DFT results

HSE06 run on α-cesium bifluoride (I4/mcm, No. 140) finished: theoretical direct band gap = 8.62 eV
r2SCAN run on GdPtBi (F-43m) finished: magnetic moment = 0.0 Bohr magnetons per atom; vs expt.: saturation moment per atom = 2.167 μB (single crystal, in a saturating field, 1.4 K, high-field magnetisation)
r²SCAN+rVV10 run on CaEu3Se4 (Cmmm) finished: maximum local magnetic moment = 6.85 μB, spontaneous magnetization = 1.11 T, absolute DOS spin polarization at EF = 97 %, energy of the lowest non-ferromagnetic order relative to the ferromagnetic state = 12 meV per magnetic atom
r²SCAN+rVV10 run on C28P2OCl6 (P3, No. 143), non-spin-polarized finished: volume = 13 Å³ per atom
r2SCAN run on Sm2Zn6Ge3 (P-62m) (remark: 4f moments left out) finished: magnetic moment = 0.0 Bohr magnetons per atom
HSE06 run on MoTeSe (P-6m2, No. 187) finished: theoretical VBM–CBM gap = 0.8 eV
HSE06 run on potassium aurate (Immm, No. 71) finished: theoretical VBM–CBM gap = 3.2 eV
a learned potential, harmonic, on a structure that the potential relaxed and DFT didn't run on Na3W4O13 (sodium tungsten oxide) (I4/mmm, No. 139) finished: lowest Γ-point optical phonon frequency from a machine-learned potential (negative if imaginary) = 46 cm-1, highest Γ-point phonon frequency without LO-TO splitting (machine-learning potential) = 1049 cm-1, MLIP-predicted frequency of the softest cell-doubling mode (negative for an unstable mode) = -120 cm-1, largest imaginary phonon frequency from a machine-learning potential (given as negative, 0 if none) = -120 cm-1, maximum phonon frequency (machine-learning potential) = 1049 cm-1
PBEsol+DMFT at 600 K, paramagnetic run on chromium sulfide bromide (Pmmn, No. 59) finished: largest DMFT instantaneous local moment m_inst along the spin quantisation axis = 3.32 μB, maximum persistent local magnetic moment along one axis in the paramagnetic state (DMFT) = 3.1 μB, PM-phase electronic gap within DMFT = 1.1 eV; vs expt.: optical gap = 1.37 eV (20 K, exciton resonance from polarised reflectance)
HSE06 run on potassium oxide (I41/amd, No. 141) finished: theoretical direct band gap = 1.46 eV
PBE run on Li10Be2O7 (lithium beryllium oxide) (C2, No. 5) finished: volume = 8 Å³ per atom
r²SCAN+U run on CsHgCoF6 (cesium mercury cobalt fluoride) (I-4m2, No. 119) finished: magnetic moment = 0.0 Bohr magnetons per atom
r²SCAN+U run on bismuth ferrite (Pmc21, No. 26) finished: shear elastic modulus = 52.1 GPa, Young's modulus = 134 GPa
PBE run on Lu2Fe15Al2 intermetallic (R-3m, No. 166) finished: bulk elastic modulus = 138 GPa
r²SCAN+rVV10 run on K2LiCoBr6 (Fm-3m) finished: formation enthalpy = -1.3 eV/atom
LDA run on Th4Pa3Ru3 intermetallic (P63mc, No. 186) finished: magnetic moment = 0.0 Bohr magnetons per atom